First-principles data

When GdCoGe3 in Pmn21 is calculated with r2SCAN, the lowest optical phonon at the zone centre (negative if imaginary) is 64.98 cm⁻¹. When orthorhombic Fe5MnNi6 intermetallic in Immm is calculated with PBEsol, the formation energy is -0.03 eV per atom. When RbLiH2Br2Cl2 in C2 (+2.4% uniaxial strain along [010], other dimensions held) is calculated with LDA, the electron effective mass is 0.39 electron masses. When monoclinic Al2S4Te in C2/m (sheared by +3% between the [010] and [100] axes) is calculated with rMS-RPBEl, the electron effective mass is 0.48 electron masses. When monoclinic cadmium tin zinc telluride (CdSnZn2Te4) in C2/m is calculated with r2SCAN, the lattice constant a is 14.07 Å, the lattice constant b is 4.217 Å, the lattice constant c is 7.263 Å, the density is 6.826 g/cm³, the mean distance to the nearest neighbour is 2.919 Å and the β of the conventional cell is 100.0 °. When orthorhombic Hf4Ag3PdCu4 intermetallic in Amm2 is calculated with r2SCAN, the volume is 16.5 Å³ per atom. When tetragonal HfSc2Zn3 intermetallic in P4/mmm is calculated with PET-OMat-S (machine-learned potential), the formation energy is -0.32 eV per atom. We ran r2SCAN on tetragonal Rh3Mg2In intermetallic in P4/mmm (in the Rh3Zn2In lattice) and found that its bulk modulus is 191 GPa. We ran HSE06 on rhombohedral WPt2Al4 intermetallic in R-3m and found that its formation energy is -0.68 eV per atom. We ran HSE06 on Tl2MnF6 in P-3m1 and found that its magnetic moment is 0.33 μB per atom. We ran PBE0 on monoclinic copper niobium oxide (CuNbO3) in P2_1/c and found that its theoretical smallest direct gap is 2.729 eV and its median energy of the optical transitions is 7.130 eV. Experiment gives CuNbO3 (C2/m) a smallest direct gap of 2.09 eV (powder, diffuse reflectance). We ran PET-MAD-S 1.6 (machine-learned potential) on monoclinic ordered YLiSe0.75S0.25Te in Pm and found that its shear modulus (Hill average) is 16.57 GPa, its Young's modulus (Hill average) is 44.58 GPa, its Poisson's ratio (Hill average) is 0.345, its longitudinal speed of sound in a polycrystal is 3.911 km/s, its transverse speed of sound in a polycrystal is 1.900 km/s and its elastic Debye temperature is 213.8 K. We ran PBEsol on Fr2Sb3 in Fmmm (remark: doubtful: the gap is so narrow that the bands may be inverted) and found that its hole mass (harmonic mean over directions) is 0.371 m_e. When tetragonal AsB4P3 in I-42m is calculated with EV93, the hole mass (harmonic mean over directions) is 0.283 m_e. When orthorhombic ordered GaP0.25As0.75 in Amm2 is calculated with rSCAN, the volume is 22.1 Å³ per atom. When cubic barium lutetium ruthenium oxide (Ba2LuRuO6) in Fm-3m (initially P-1) is calculated with r2SCAN (remark: not the ground state), the volume is 14.3 Å³ per atom. As measured, Ba2LuRuO6 (Fm-3m) has a volume of 14.15 Å³/atom (diffraction).